Calculated properties

At the HSE06+D3 level, tetragonal CHN (at 1 gigapascals) shows a cell length a of 4.192 Å, a length of lattice vector c of 4.218 Å, a D$_{calc}$ of 1.211 g/cm3, a mean nearest-neighbour (NN) spacing of 1.105 Å, a min. C–1NN distance of 1.083 Å and a longest center-to-vertex distance in the C coordination polyhedron of 1.149 Å. In experiments on CHN (phase I (tetragonal, high-temperature), I4mm) at ambient pressure, a = 4.63, c = 4.34 Å (diffraction).
At the HSE06+D3 level, beta-tellurium(IV) oxide (space group No. 61) (biaxial ε$_{∥}$ = -4.5%, (001) plane) shows a cell length a of 5.221 Å, a lattice parameter b of 5.339 Å, a length of lattice vector c of 12.83 Å, a D$_{calc}$ of 5.929 g/cm3, a mean nearest-neighbour (NN) spacing of 1.898 Å and a min. Te–1NN distance of 1.895 Å. In experiments on TeO2 (Pbca), a = 5.464, b = 5.607, c = 12.035 Å (diffraction, on the paper's own axes). In experiments on unstrained TeO2 (tellurite, Pbca), the density is 5.91 g/cm³.